When monoclinic Pr2NiFeO6 [#14] is calculated with r2SCAN+U (remark: 4f moments left out), the maximum atomic magnetic moment μ_max is 3.74 Bohr magnetons, the saturation magnetization is 0.60 T, the absolute DOS spin polarization at E_F is 100 % and the lowest energy among non-FM spin configurations, referenced to FM is 10 meV per magnetic atom.

We ran HSE06+D3 on defect chalcopyrite CdIn2Te4 [I-4] and found that its ΔH_f is -0.42 eV atom⁻¹.

When hexagonal cesium vanadium trichloride [#194] is calculated with HSE06, the cell volume per atom is 28.9 A^3/atom. As measured, it has a volume of 26.79 Å³/atom (diffraction).

We ran HSE06 on Rb2BaAs2 [R3m] and found that its calculated smallest direct gap is 0.95 eV, its crystal density is 3.89 g/cm³ and its E_compound − E_competing phases is 21 meV per atom.

We ran r2SCAN+U on tetragonal SrNiSi2O6 [#87] and found that its maximum atomic magnetic moment μ_max is 1.62 Bohr magnetons and its saturation magnetization is 0.17 T.

When orthorhombic CaLuAgTe3 [#44] is calculated with r2SCAN, the cell volume per atom is 29.9 A^3/atom.

We ran HSE06 on HfZr2Se2S4 [P-3m1] and found that its calculated smallest direct gap is 1.43 eV.

When cubic lanthanum hexaboride [#221] is calculated with r2SCAN, the cell volume per atom is 10.2 A^3/atom. Experimentally, it has a volume of 10.26 Å³/atom (diffraction).

When MoPt2Al7 [P4mm] is calculated with r2SCAN, the calculated bandgap is 0.00 eV.

When tetragonal potassium tetrafluoropalladate(II) [#139] is calculated with r2SCAN, the crystal density is 3.40 g/cm³, the E_compound − E_competing phases is 13 meV per atom and the crystal binding energy relative to isolated atoms is 3.70 eV atom⁻¹.

When hexagonal TaIr2 [#194] is calculated with r2SCAN, the ΔH_f is -0.66 eV atom⁻¹.

When rhombohedral LiMnI3 [#161] is calculated with r2SCAN+U+rVV10, the cell volume per atom is 30.8 A^3/atom.

We ran PBE on rhombohedral Y2Co3Zn14 [#166] and found that its maximum atomic magnetic moment μ_max is 0.74 Bohr magnetons, its saturation magnetization is 0.00 T, its absolute DOS spin polarization at E_F is 0.0 % and its lowest energy among non-FM spin configurations, referenced to FM is -3 meV per magnetic atom.

We ran r2SCAN on tetragonal ScFeGa5 [#123] and found that its bulk elastic modulus is 92 GPa.

We ran r2SCAN linear response, mean field on tetragonal ZrMnAs2 [#122] and found that its mean-field T_N from linear-response exchange constants is 253 K.

When CeCo3Si2 [P6/mmm] is calculated with PBE, the magnetization M is 0.00 μB per atom.

We ran r2SCAN on GdIr4Be [Cmmm] and found that its maximum atomic magnetic moment μ_max is 7.00 Bohr magnetons, its saturation magnetization is 0.00 T and its absolute DOS spin polarization at E_F is 0.0 %.

When Na2ZnTiO4 [P1] is calculated with r2SCAN, the ΔH_f is -2.38 eV atom⁻¹.

We ran r2SCAN+U on rhombohedral iron(III) oxide [#148] and found that its ΔH_f is -1.62 eV atom⁻¹. In the lab, Fe2O3 (hematite, R-3c) shows a formation enthalpy of -824.4 kJ/mol, or -1.709 eV/atom (298 K).

When (ICl3O)(Cl2) [Cm] is calculated with HSE06+D3, the calculated bandgap is 3.23 eV.

When cubic Cs2FeBO4 [#216] is calculated with r2SCAN+U, the ΔH_f is -1.99 eV atom⁻¹.

When orthorhombic aluminum oxyfluoride [#31] is calculated with r2SCAN+D4, the magnetization M is 0.00 μB per atom.

When cubic Zr2H3 [#230] is calculated with PBEsol, the cell volume per atom is 10.1 A^3/atom.

We ran r2SCAN+rVV10 on orthorhombic TiFeP [#62] and found that its cell volume per atom is 12.1 A^3/atom.